Computed values

Formula, Space group, Case, Functional, Remark, Result, measured
Ba2TiZrO6, P4/mmm, on the lattice of Ba2HfZrO6, DFT (r2SCAN), -, incompressibility 127 GPa, -
TaRu, P4/mmm, at 3 GPa, LAK, -, mean atomic volume 16.2 A^3/atom, TaRu (P4/mmm) at ambient pressure: volume 15.37 Å³/atom (diffraction)
L12 CoNi3, -, -, EAM (force field), -, structural energy difference relative to the Cmmm form 0.02 meV/atom, -
B2NP, Cmm2, at 3 GPa, PBE+D3(BJ), -, mean atomic volume 11.6 A^3/atom, -
HfTa3, Cmmm, -1.5% uniaxial strain along [001], CHGNet 0.3.0 (machine-learned potential), -, strain-induced change in total energy 1.074 meV/atom; uniaxial tensile stress (negative in compression) -1.147 GPa, -
Al2NP, P3m1, -, DFT (LDA), doubtful: it includes the strain energy of another functional's geometry, heat of formation -0.56 eV per atom, -
GaAlBi2, P3m1, -, PET-OMAD-S (machine-learned potential), without LO-TO splitting, highest-frequency Γ mode without LO–TO splitting 272 cm⁻¹, -
Gd2Os3Ga8Al2, P4/mbm, -, PBE+U, -, magnetic moment 0.00 μB per atom, -
Hf5Al2C3, R-3m, +1.5% biaxial strain in the (0001) plane, DFT (PBE), -, lattice constant a 3.336 Å; cell parameter along the c axis 50.72 Å; crystal density 10.01 g/cm³; ⟨d_NN⟩ 2.427 Å; min. Al–1NN distance 3.018 Å; maximum distance from Al to its first-shell neighbors 3.336 Å, -
bcc molybdenum, -, -, DFT (PBE), -, incompressibility 260 GPa, "bulk modulus 262.6 GPa (bcc, 298 K)"
cadmium aluminum oxide, Fd-3m, on the lattice of CdGa2O4, DFT (r2SCAN), -, "⟨d_NN⟩ 2.021 Å; ⟨d_NN⟩ (Al site, 6-fold coordination) 1.994 Å", -
Mo3Cr3Sn2, R32, -, PET-OMat-S (machine-learned potential), -, C44 83.09 GPa; Poisson's ratio (Voigt–Reuss–Hill average) 0.303; aggregate compressional wave velocity V_P 5.038 km s⁻¹; transverse acoustic velocity v_T in polycrystalline form 2.679 km s⁻¹; elastic Debye temperature θ_D 358.6 K, -
manganese selenophosphate, R-3, -, rev-vdW-DF2, -, conduction-band effective mass 2.17 m0, -
LuCuSn, P6_3mc, "+1.6% biaxial strain in the (10-10) plane, other dimensions held", vdW-DF-C09, -, electronic DOS in a window of about ±0.2 eV centered on the Fermi energy 0.155 states/eV per atom; strain-induced change in total energy 6.482 meV/atom; mean in-plane stress (negative in compression) 3.163 GPa, -
BiSbS3, R3m, -, DFT (LDA), -, C44 40.47 GPa, -
L12 TiZn3, -, -, PET-OMAD-S (machine-learned potential), -, heat of formation -0.22 eV per atom, -
B3 silver(I) chloride, -, -, GW (G0W0 from PBEsol), -, theoretical lowest direct bandgap 2.586 eV, AgCl (Fm-3m): smallest direct gap 5.15 eV
SnGeN2, Ima2, -0.75% biaxial strain in the (001) plane, DFT (PBEsol), -, conduction-band effective mass 0.26 m0, -
SiC, P3m1, "+3% biaxial strain in the (10-10) plane, other dimensions held", hybrid DFT (HSE06), -, theoretical lowest direct bandgap 3.833 eV, "unstrained SiC (3C, F-43m): smallest direct gap 5.8 eV (X5v-X1c critical point transition, assigned with band calculation, reflectivity)"
Li2BiNbO6, R3, on the lattice of Li2TaNbO6, DFT (PBEsol), -, "⟨d_NN⟩ 1.934 Å; ⟨d_NN⟩ (Bi site, 6-fold coordination) 2.099 Å", -
chalcopyrite CuBS2, -, -, hybrid DFT (HSE06), -, theoretical lowest direct bandgap 2.763 eV, "optical gap 3.61 eV (at an unstated temperature, by diffuse reflectance, on a powder)"
Ga2PBr, R3m, -, PBE+D3(BJ), -, lattice constant a 3.889 Å; cell parameter along the c axis 23.83 Å; crystal density 3.995 g/cm³; ⟨d_NN⟩ 2.501 Å, -
lutetium trifluoride, P-3m1, +4.5% shear strain between [1-100] and [11-20], PBE0@PBE, -, theoretical bandgap energy 10.70 eV, -
HfTa2W2C5, Imm2, -, DFT (PBEsol), -, electronic DOS in a window of about ±0.2 eV centered on the Fermi energy 0.394 states/eV per atom, -
Fe2Co2Ni, R3m, "-4.5% biaxial strain in the (0001) plane, other dimensions held", DFT (PBE), -, electronic DOS in a window of about ±0.2 eV centered on the Fermi energy 1.184 states/eV per atom; spin polarisation in the vicinity of the Fermi level -17.06 %; maximum local spin moment 1.959 Bohr magnetons; strain-induced change in total energy 70.33 meV/atom; mean in-plane stress (negative in compression) -23.05 GPa, -
PdRu3Ge2Si2, Pm, -, DFT (PBEsol), -, electronic DOS in a window of about ±0.2 eV centered on the Fermi energy 0.424 states/eV per atom, -
NbFe6Ge6, P6/mmm, +4.5% shear strain between [1-100] and [0001], DFT (PBE), -, electronic DOS in a window of about ±0.4 eV centered on the Fermi energy 0.867 states/eV per atom; spin polarisation in the vicinity of the Fermi level -23.59 %; maximum local spin moment 1.978 Bohr magnetons; strain-induced change in total energy 6.198 meV/atom; τ_shear 3.223 GPa, "unstrained NbFe6Ge6 (P6/mmm): ordered moment 2.05 μB (for Fe, 2 K, powder neutron diffraction)"
KLaZr2O6, Pmm2, -, SevenNet-l3i5 (machine-learned potential), without LO-TO splitting, highest-frequency Γ mode without LO–TO splitting 720 cm⁻¹, -
Ba4CdO5, I4/mmm, -, SevenNet-0 (machine-learned potential), -, mean atomic volume 20.6 A^3/atom, -
LiPt2S3, R-3m, -, DFT (PBEsol), -, "crystal density 7.344 g/cm³; ⟨d_NN⟩ 2.415 Å; lattice constant a 7.031 Å; cell parameter along the c axis 15.63 Å; ⟨d_NN⟩ (Li site, 6-fold coordination) 2.879 Å", -
Zr3P2S3, P-62m, -1% uniaxial strain along [0001], DFT (PBEsol), -, lattice constant a 7.071 Å; cell parameter along the c axis 3.508 Å; crystal density 4.721 g/cm³; ⟨d_NN⟩ 2.552 Å; min. Zr–1NN distance 2.475 Å; maximum distance from Zr to its first-shell neighbors 2.781 Å, -
LaMnSi, P4/nmm, -, MACE-MPA-0 (machine-learned potential), -, heat of formation -0.54 eV per atom, -